Formula & Symmetry & System & Theory & Remark & Result & observed \\
\hline
alpha-molybdenum trioxide & - & uniaxially strained by +2% along [100] & HSE06@PBE & - & calculated band gap 3.30 eV & unstrained MoO3 (orthorhombic alpha-MoO3, Pnma): band gap = 3.2 eV \\
CrWN₂ & R-3m & - & PBEsol & not the ground state & V/N 9.4 Å3/atom & - \\
Sr₃FeV₂O₉ & P-3m1 & - & r2SCAN & - & highest spin magnetic moment among all atomic sites 3.990 μ_B & - \\
NaSbSeTe & - & sheet, +1.2% uniaxial strain along a shortest lattice vector & PW91 & - & calculated minimum direct energy gap 0.497 eV & - \\
MgZn₄S₄Se & R3m & ε_biax = +1.5% in the (10-10) plane, all other strains zero & PBEsol & - & calculated minimum direct energy gap 1.425 eV & - \\
In8TeS3Se4 & P3m1 & - & r2SCAN+D3(BJ) & - & calculated minimum direct energy gap 0.582 eV & - \\
TaMoSe₄ & P-3m1 & biaxial ε_∥ = -1.5%, (0001) plane & PBE & - & N(E) within ~0.4 eV of E_F 0.360 states/eV per atom & - \\
C₅Si₇ & Cm & - & PBEsol & - & V/N 12.0 Å3/atom & - \\
zirconia & Pca2₁ & - & LDA & - & hole conductivity effective mass (directional harmonic mean) 1.913 m0 & - \\
Co3Ni2Si10 & C2/m & +1.5% uniaxial strain along [010] & MACE-MPA-0 (machine-learned potential) & - & V/N 13.2 Å3/atom & - \\
Sr₂TiN₂I₂ & I4/mmm & - & PBE & - & V/N 25.6 Å3/atom & - \\
Hg₂Zn₄Se₅Te & P3m1 & - & Stillinger-Weber (force field) & - & V/N 25.2 Å3/atom & - \\
Si₈C₅Ge₃ & Cm & uniaxially strained by -1.2% along [001] & r2SCAN & - & V/N 13.6 Å3/atom & - \\
1T-nickel ditelluride & - & biaxial ε_∥ = +1.5%, (10-10) plane & PBE+D3(BJ) & - & lowest q = 0 optical phonon frequency ν_opt (minus sign if imaginary) 76.35 cm-1 & - \\
YBaPI₂ & P-6m2 & at 6 gigapascals & LDA & - & V/N 34.9 Å3/atom & - \\
Sr2MgB2S6 & C2/m & - & WC & - & calculated minimum direct energy gap 1.584 eV & - \\
ordered Ge₀.₅Si₁.₅C₃ & R3m & at 4 gigapascals & GFN1-xTB (tight binding) & - & V/N 10.3 Å3/atom & - \\
ordered W₀.₅Mo₀.₅Al₅ & P312 & - & PBEsol & - & V/N 15.2 Å3/atom & - \\
SrPbZrRuO₆ & Pmmm & - & PBE & - & V/N 13.5 Å3/atom & - \\
Ga₃AlN₂P₂ & P3m1 & biaxial ε_∥ = -1%, (11-20) plane & PET-OMat-S (machine-learned potential) & - & elastic strain energy 2.239 meV/atom; ⟨σ_∥⟩ (tension positive) -2.271 GPa & - \\
zincblende aluminum phosphide & - & - & GW (G₀W₀@PBE) & - & calculated band gap 2.40 eV & band gap = 2.42 eV (298 K) \\
ScSn2TaO6 & Pmm2 & - & PBEsol & - & E_f -2.40 eV/atom & - \\
B2 VRu & Pm-3m & - & r2SCAN & - & N(E) within ~0.2 eV of E_F 1.492 states/eV per atom; mean Fermi speed 3.225 10⁵ m/s; isotropic shear modulus μ (Hill approximation) 87.88 GPa; Young's modulus E in the Hill approximation 238.1 GPa; C11 365.4 GPa; C12 227.6 GPa & - \\
BaPbZr₂O₆ & Pmm2 & biaxial ε_∥ = -3%, (001) plane & GW (G₀W₀@PBE) & - & calculated band gap 5.03 eV & - \\
L12 PtFe3 & Pm-3m & - & PBE & - & magnetization M 2.10 μB per atom & saturation moment per atom = 2.2 μB (Cu3Au (L1_2) type, ordered, extrapolated to 0 K, magnetization) \\
BaHfSi3O9 & P-6c2 & +1.6% biaxial strain in the (0001) plane & PBEsol & - & electron band mass 0.56 m0 & - \\
CrNbO4 & I-4m2 & +3% biaxial strain in the (001) plane, other dimensions held & revTPSS & - & magnetization M 0.50 μB per atom & - \\
MgTiO3 & P4mm & at 2.5 GPa & r2SCAN & - & unit-cell parameter a 3.679 Å; unit-cell edge length c 4.425 Å; theoretical density 3.332 g/cm3; average nearest-neighbor distance 1.874 Å; d_min(Mg–first shell) 2.046 Å; first-shell Mg bond distance (max.) 2.046 Å & MgTiO3 (hexagonal, R-3) at ambient pressure: density = 3.85 g/cm³ (298 K) \\
HfSn3S7Se & - & sheet & HSE03 & - & CBM depth below vacuum 5.77 eV & - \\
CdZnSSe & P3m1 & biaxial ε_∥ = -1.5%, (0001) plane & LDA & - & unit-cell parameter a 3.895 Å; unit-cell edge length c 6.713 Å; theoretical density 5.439 g/cm3; average nearest-neighbor distance 2.390 Å; d_min(Zn–first shell) 2.348 Å; first-shell Zn bond distance (max.) 2.397 Å & - \\
BaGaAlTe4 & I222 & - & MACE-MPA-0 (machine-learned potential) & - & E_f -0.87 eV/atom & - \\
Zr₆CB₅ & C2/m & - & SevenNet-l3i5 (machine-learned potential) & - & V/N 14.5 Å3/atom & - \\